DFT results

Crystal; Space group; Case; Functional; Remark; Volume [Å³ per atom]; experiment
CuBiS2; Pnma; -3% uniaxial strain along [100]; PBE; -; 22.2; unstrained CuBiS2 (Pnma): volume 21.81 Å³/atom (diffraction)
tetragonal MoAl3; No. 139; ε_[110] = +1.6%, uniaxial; EAM (force field); doubtful: it relaxed to a cell whose proportions differ from the given one's by over 8%; 17.1; unstrained MoAl3 (Cm): volume 15.11 Å³/atom (diffraction)
monoclinic Ge2BiSb3Te8; No. 6; -; r2SCAN; -; 31.4; -
HfWO5; I4mm; -; LDA+U; -; 18.9; -
Heusler VFe2Al; -; -; PBEsol; -; 11.2; -
HfCrN2; P-6m2; -; PBEsol; -; 10.0; -
hexagonal CdSiN2; No. 187; -; optB86b-vdW; -; 14.6; -
SnSiO4; P2; -1.2% biaxial strain in the (100) plane; PBEsol; -; 13.8; -